formula, space group, case, theory, remark, result, measured
Ca₂NBr, #166, "neutral Ca vacancy (V_Ca), 28-atom supercell", PBEsol+D3(BJ), -, computed max. energy gap near EF 2.258 eV; computed HOMO-LUMO energy gap ΔEHL 0.298 eV, -
InMnGaF₆, #149, "neutral F interstitial (Fᵢ), 27-atom supercell", OFR2, -, computed max. energy gap near EF 2.556 eV; computed HOMO-LUMO energy gap ΔEHL 0.000 eV, -
La₃ScO₆, #38, -, HSE06, -, computed max. energy gap near EF 5.115 eV; computed HOMO-LUMO energy gap ΔEHL 5.115 eV, -
orthorhombic CuGeO₃, -, "Ni substituting for Cu (Ni_Cu), 1 out of 6", r²SCAN, not the ground state, computed max. energy gap near EF 0.940 eV; computed HOMO-LUMO energy gap ΔEHL 0.940 eV, "undoped CuGeO3 (orthorhombic chain germanate, Pmma): band gap = 3.5 eV (optical absorption)"
ferroelectric LiNbO₃, -, "Cu substituting for Li (Cu_Li), Cu doping level: 12.5%", HSEsol, -, computed max. energy gap near EF 2.945 eV; computed HOMO-LUMO energy gap ΔEHL 2.945 eV, undoped LiNbO3 (R3c): optical gap = 3.8 eV (optical absorption)
In₃SbS₆, #11, "Si substituting for Sb (Si_Sb), 1 out of 4", optB88-vdW, doubtful, computed max. energy gap near EF 0.520 eV, -
In2AlP3, P3m1, "Sn substituting for In (site 3 of 4), 1 in 16", HSE06, -, computed max. energy gap near EF 1.606 eV; computed HOMO-LUMO energy gap ΔEHL 0.000 eV, -
RbKAg2Te2, P-3m1, "Pb substituting for Ag, 1 in 8", MGGAC, -, computed max. energy gap near EF 0.784 eV; computed HOMO-LUMO energy gap ΔEHL 0.784 eV, -